Simulation summary

revPBE predicts that antifluorite potassium hexachlorostannate has a calculated band gap E_g of 2.55 eV.

DFT-PBE gives BaNiO3-type barium zirconium selenide a heat of formation of -1.61 eV/atom.

DFT-PBE predicts that Sn2NTe (space group Pmm2, no. 25) has a heat of formation of 0.40 eV/atom.

RPBE predicts that PtPd5Ge2Si (space group Pm) has a calculated band gap E_g of 0.00 eV.

DFT-PBEsol predicts that thallium gallium telluride (space group I4/mcm, no. 140) has a volume of 29.5 A^3/atom. When it is measured, the volume is 30.48 Å³/atom (diffraction).

DFT-PBE gives Fe4Co3Ni (space group Cmmm, no. 65) (+1.5% uniaxial strain along [010]) a magnetic moment of 2.12 μB per atom.

PET-OMat-S (machine-learned potential) predicts that ordered Ge0.375Si0.625 (space group Cmm2, no. 35) has a volume of 21.5 A^3/atom.

DFT-PBEsol predicts that CoPt3Cu3 (space group Imm2) (+2.25% biaxial strain in the (001) plane, other dimensions held) has a ⟨d_NN⟩ of 2.531 Å, a shortest Co–neighbor distance in the first coordination shell of 2.502 Å and a longest center-to-vertex distance in the Co coordination polyhedron of 2.724 Å.

TPSS gives CsCl-type LiAg (space group Pm-3m) a volume of 15.3 A^3/atom. Measurements on it find a volume of 15.90 Å³/atom (diffraction).

DFT-PBE predicts that HfOS (space group P213) has a bulk modulus K of 143 GPa.

DFT-PBE gives PbCd2S2Se (space group P3m1, no. 156) (remark: doubtful) a direction-averaged hole mass m_h (harmonic mean) of 1.306 m₀.

DFT (r2SCAN) gives Ba2Rh2N3F3 (space group Fmm2) a DOS near E_F (about ±0.2 eV) of 0.404 states/eV per atom.

PET-OMAD-S (machine-learned potential) predicts that Li2TiMoO6 (space group R3, no. 146) has a lowest Γ-point phonon frequency excluding acoustic modes (imaginary reported as negative) of 164.3 cm-1.

PET-MAD-S 1.6 (machine-learned potential) gives Zr10Al6O (space group P-31m, no. 162) (-1.2% biaxial strain in the (11-20) plane) a volume of 19.2 A^3/atom.

DFT-PBE predicts that ordered Cd0.25Zn0.75Se (space group Cm, no. 8) (at 12 GPa) has a conduction-band effective mass of 0.11 m₀.

DFT-PBEsol gives FePb2TaO6 (space group Pmma) (remark: not the ground state; doubtful) a DOS near E_F (about ±0.4 eV) of 0.206 states/eV per atom and a DOS spin polarization near E_F of -46.56 %.

PBE+D3(BJ) predicts that platinum disulfide (space group P-3m1, no. 164) has a mass density of 8.318 g/cm³, a ⟨d_NN⟩ of 2.392 Å, a unit-cell parameter a of 3.579 Å, a length of lattice vector c of 4.664 Å and an avg. NN distance at the Pt site (6 neighbors) of 2.392 Å. Experimentally, PtS2 (P-3m1) has a density of 7.66 g/cm³ (298 K) and a = 3.544, c = 5.029 Å (CdI2 type).

PET-OMat-S (machine-learned potential) predicts that GdRu2 (space group Fd-3m, no. 227) (+1.2% biaxial strain in the (001) plane) has a volume of 18.1 A^3/atom.

PET-OMat-S (machine-learned potential) predicts that MnCdTe2 (space group P-3m1, no. 164) has a volume of 26.8 A^3/atom.

DFT-PBE gives Ge2ZrSnO6 (space group P4/mmm) a mass density of 5.464 g/cm³, a ⟨d_NN⟩ of 2.207 Å, a unit-cell parameter a of 5.771 Å, a length of lattice vector c of 4.117 Å and an avg. NN distance at the Ge site (12 neighbors) of 2.894 Å.

DFT-PBE gives KAg3Se2 (space group C2/m, no. 12) (+0.8% biaxial strain in the (010) plane) (remark: doubtful) a DOS near E_F (about ±0.4 eV) of 0.050 states/eV per atom.

DFT-PBE predicts that FeZn13 (space group C2/m) (-2% biaxial strain in the (001) plane) has a unit-cell parameter a of 10.51 Å, a b of 7.465 Å, a length of lattice vector c of 5.197 Å, a mass density of 7.510 g/cm³, a ⟨d_NN⟩ of 2.571 Å and a shortest Zn–neighbor distance in the first coordination shell of 2.557 Å. Experiment gives FeZn13 (C2/m) a = 13.408, b = 7.605, c = 5.074 Å (X-ray diffraction, on the paper's own axes). Experiment gives unstrained FeZn13 (monoclinic, C2/m) a density of 7.18 g/cm³.

DFT-PBEsol gives Ta2TiW2C5 (space group C2/m, no. 12) a heat of formation of -0.45 eV/atom.

DFT-PBE gives TaWO4 (space group Cmmm, no. 65) a DOS near E_F (about ±0.2 eV) of 0.494 states/eV per atom.